MgBe3Se4 (space group P-43m) (-1.5% biaxial strain in the (001) plane) was studied in DFT (r2SCAN), where its calculated minimum vertical band gap equals 3.122 eV. Hf1 O3 Sr1 (space group Cmcm) (+2% strain along the [100] axis, no transverse cell relaxation) was studied in hybrid DFT (HSE06), where its calculated minimum vertical band gap equals 4.905 eV, its strain energy equals 2.561 meV per atom and its uniaxial normal stress (compression negative) equals 2.153 GPa. Experimentally, Hf1 O3 Sr1 (Pnma) has a band gap of 6.1 eV (film, spectroscopic ellipsometry). Within hybrid DFT (HSE06), Pd1 S2 Tl2 (space group Cmc21) is found to have a calculated minimum vertical band gap of 0.947 eV. C6H6N2O2Te (space group P-1) was studied in DD-r²SCANH, where its calculated minimum vertical band gap equals 4.239 eV. Within HSE12s, ordered W0.5Mo0.5S2 (space group P-6m2) is found to have a calculated minimum vertical band gap of 1.816 eV. Measurements on W0.5Mo0.5S2 (alloy, P63/mmc) find a smallest direct gap of 1.85 eV (photoluminescence). Within PBEsol0, Al1 B1 Cu2 Se4 (space group Ama2) is found to have a calculated minimum vertical band gap of 1.650 eV. Within DFT (LDA), Ba1 Ge1 S4 Sr1 (space group P21/m) (-2.4% strain along the [100] axis, no transverse cell relaxation) is found to have a calculated minimum vertical band gap of 2.547 eV. Within hybrid DFT (HSE06), As1 Ca1 Ga1 O1 (space group P63mc) ([0001]–[1-100] shear strain: +0.75%) is found to have a calculated minimum vertical band gap of 2.486 eV, a hole effective mass mh* harmonically averaged over directions of 0.229 m_e, a strain energy of 0.104 meV per atom and a shear stress of 0.228 GPa. Within r²SCANh, S2 Se1 Te3 Zn6 (space group P1) (P = 1 GPa) is found to have a calculated minimum vertical band gap of 2.290 eV. ordered Sn0.2Ge0.8Te (space group Cm) (+2% strain applied along the [100] axis) was studied in mBJ, where its calculated minimum vertical band gap equals 0.443 eV. O9 Pb3 Sr1 Ta2 (space group P-3m1) was studied in WC, where its calculated minimum vertical band gap equals 2.635 eV. Sn2 Te3 (space group P1) (+1% isotropic strain within the (001) plane) was studied in LAK, where its calculated minimum vertical band gap equals 0.875 eV.